Crystal, Space group, System, Theory, Remark, Result, lab value
monoclinic Cu3AuGe4, P2/m, +3% uniaxial deformation along [100], LDA, -, density of states within about 0.2 eV of the Fermi energy 0.355 states/eV per atom, -
trigonal Zn3BeS4, P3m1, -, SCAN, -, computed Eg 3.15 eV, -
tetragonal Zr3HfO8, P-4m2, biaxially strained by +0.8% in the (001) plane, PET-OMAD-S (machine-learned potential), -, cell volume per atom 11.2 Å^3/atom, -
monoclinic GaInBSb3, Cm, -, MACE-MPA-0 (machine-learned potential), -, cell volume per atom 27.3 Å^3/atom, -
monoclinic Mo5W3N8, Cm, +1.5% uniaxial deformation along [001], PET-OMat-S (machine-learned potential), -, "E_strain 3.446 meV atom⁻¹; uniaxial stress (+ tensile, − compressive) 7.212 GPa", -
monoclinic Ga3AlO6, Cm, biaxially strained by +0.75% in the (001) plane, PBEsol, -, computed Eg 2.56 eV, "Al0.5Ga1.5O3 (alloy, monoclinic beta, C2/m): band gap 5.15 eV (film, XPS energy loss onset)"
trigonal CoRu2MnGe2, P3m1, -, LDA, -, magnetization M 0.67 μB/atom, -
rock salt cuprous iodide, -, -, LDA, -, cell volume per atom 21.7 Å^3/atom, CuI (F-43m): volume 29.08 Å³/atom (diffraction)
rhombohedral GaInO3, R3c, strained +5.4% in shear between [1-100] and [11-20], PBEsol, -, effective mass of electrons 0.18 m_0, -
cubic Ni4ReEr, F-43m, -, PET-OMat-S (machine-learned potential), -, B0 161 GPa, -
4H-SiC, P63mc, -3% uniaxial strain along [0001], PET-MAD-S 1.6+D3(BJ) (machine-learned potential), -, "E_strain 15.02 meV atom⁻¹; uniaxial stress (+ tensile, − compressive) -15.76 GPa", -
trigonal Hf3Ti3C4Si2, P3m1, -, SevenNet-l3i5 (machine-learned potential), without LO-TO splitting, ω_max(Γ) 635 cm⁻¹, -
tetragonal TiZrBa2O6, P4/mmm, biaxially strained by -1.2% in the (001) plane, PBE, doubtful: it includes the strain energy of another functional's geometry, E_strain 14.92 meV atom⁻¹, -
Pd2Ge, P63/mmc, -, TPSS, doubtful: it includes the strain energy of another functional's geometry, heat of formation -0.45 eV atom⁻¹, -
cubic Ga3Li, Pm-3m, -, LDA, without LO-TO splitting, ω_max(Γ) 328 cm⁻¹, -
cubic RhFe2O4, Fd-3m, -, PBE+U, -, magnetization M 1.00 μB/atom, -
monoclinic SnPdAg2, Pm, -, MACE-MPA-0 (machine-learned potential), -, cell volume per atom 18.3 Å^3/atom, -
NiCdPb8, C222, on the lattice of NiCdSn8, r2SCAN, -, computed Eg 0.00 eV, -
rhombohedral LaCsS2, R-3m, biaxially strained by +2% in the (0001) plane, PET-OMAD-S (machine-learned potential), -, cell volume per atom 32.3 Å^3/atom, -
TbYAl4, P6/mmm, "+2.4% biaxial strain in the (11-20) plane, other dimensions held", PBEsol, -, mean NN distance 2.809 Å; min. Tb–1NN distance 3.161 Å; longest center-to-vertex distance in the Tb coordination polyhedron 3.544 Å, -
Co5Ag2Cu, P3m1, -, PBE, -, magnetization M 1.00 μB/atom, -
orthorhombic ZrHf3O8, Amm2, +2% uniaxial deformation along [001], MACE-MPA-0 (machine-learned potential), -, cell volume per atom 11.6 Å^3/atom, -
tetragonal Sn3Cd3Zn2O8, P4mm, -, rev-vdW-DF2, -, cell volume per atom 16.4 Å^3/atom, -
Al2PAs, R3m, -, PBE0, -, computed minimum direct energy gap 3.697 eV, -